Compound, Space group, System, Method, Remark, Result, lab value
orthorhombic Sr23HgSi8O40, "Pmm2, orthorhombic", -, r²SCAN, -, calculated bandgap 2.94 eV, -
RbBaSbO4, Pnma, -, HSE06, -, calculated bandgap 4.55 eV, -
ZrTaC2, P63/mmc, -, r²SCAN, -, calculated bandgap 0.00 eV, -
tetragonal rhodium iridium phosphide RhIrP(110) slab, "P4/nmm, tetragonal", -, r²SCAN, -, surface energy 1.97 J m⁻², -
orthorhombic barium tungsten oxide Ba2WO5(001) slab, "Pnma, orthorhombic", -, r²SCAN, -, ionization potential 3.92 eV, -
MgZn8P2Se6, Imm2, -, r2SCAN+rVV10, -, volume per atom 21.5 A^3/atom, -
trigonal nickel aluminum silicide Ni2Al2Si, "P-3m1, trigonal", -, r²SCAN, -, formation enthalpy -0.59 eV per atom, -
cubic Sc4Ti4WRu6Ir(311) slab, "Fm-3m, cubic", -, PBEsol, -, surface energy 2.47 J m⁻², -
ScRhZrRuTe2, R3m, -, PBEsol, -, volume per atom 20.3 A^3/atom, -
beta1-Cu3Al, Fm-3m, (110) surface, r²SCAN, -, surface energy 1.59 J m⁻², -
tetragonal CaPd4Al intermetallic, "P4/mmm, tetragonal", -, r²SCAN, -, bulk modulus K 120 GPa, -
tetragonal Mn2Ni3Sn2 intermetallic, "P-4m2, tetragonal", -, r²SCAN, -, density 8.25 g/cc; ΔE vs. competing phases -6 meV atom⁻¹; atomization energy per atom 4.08 eV per atom; D(EF) 0.48 per eV per atom, -
tetragonal DyNbO4, -, -, r²SCAN, 4f moments left out, net magnetic moment μ 0.00 μB per atom, -
TiO2-II, -, -, HSE06, -, calculated bandgap 4.21 eV, "TiO2 (Pbcn): band gap = 3.18 eV (powder, nanostructure, valence-loss EELS and UV-VIS diffuse reflectance)"
orthorhombic copper gallium oxide Cu6GaO8, "Immm, orthorhombic", -, r2SCAN+U+rVV10, -, volume per atom 12.2 A^3/atom, -
hexagonal PtAg intermetallic, "P-6m2, hexagonal", -, PBEsol, -, formation enthalpy -0.04 eV per atom, -
Be2(BO3)F, R-3c, "neutral O vacancy, O-rich", r²SCAN, -, E_form 7.37 eV, -
Cs2AgVTe4, Fddd, "neutral Ag vacancy, Ag-rich", r2SCAN+rVV10, -, E_form 1.10 eV, -
monoclinic barium zirconium nitride BaZr4N6(100) slab, "P2/c, monoclinic", -, r²SCAN, may be polar, surface energy 1.83 J m⁻², -
orthorhombic Ta4PtZn2 intermetallic, "Cmmm, orthorhombic", (001)-oriented surface, r²SCAN, -, surface energy 2.45 J m⁻², -
cubic strontium cerium oxide SrCe2O4, "Fd-3m, cubic", start: HSE06, spin-polarised G0W0 from HSE06, -, E(lowest unoccupied d) − E_CBM (G₀W₀/HSE06) 0.29 eV, -
Li2MgHf2N4, R-3m, -, "r2SCAN, harmonic", -, "r2SCAN wavenumber of the lowest Γ-point optical phonon (negative when imaginary) 64 1/cm; maximum Γ-point phonon frequency ω_max (r²SCAN, no non-analytic term correction) 699 1/cm; minimum r2SCAN phonon frequency at cell-doubling zone-boundary points (negative if imaginary) 48 1/cm; r2SCAN most negative phonon frequency (0 if no imaginary modes) 0 1/cm; maximum phonon energy ħω_max (r²SCAN) 714 1/cm; average phonon frequency ⟨ω⟩ calculated with r2SCAN 395 1/cm", -
hexagonal hafnium iridium boride Hf5Ir3B(11-22) slab, "P63/mcm, hexagonal", -, PBEsol, -, surface energy 2.02 J m⁻², -
hexagonal manganese vanadium selenide MnV2Se3, "P63/mcm, hexagonal", -, HSE06, -, calculated Eg^dir 2.89 eV; calculated band gap in the presence of spin-orbit coupling 2.81 eV, -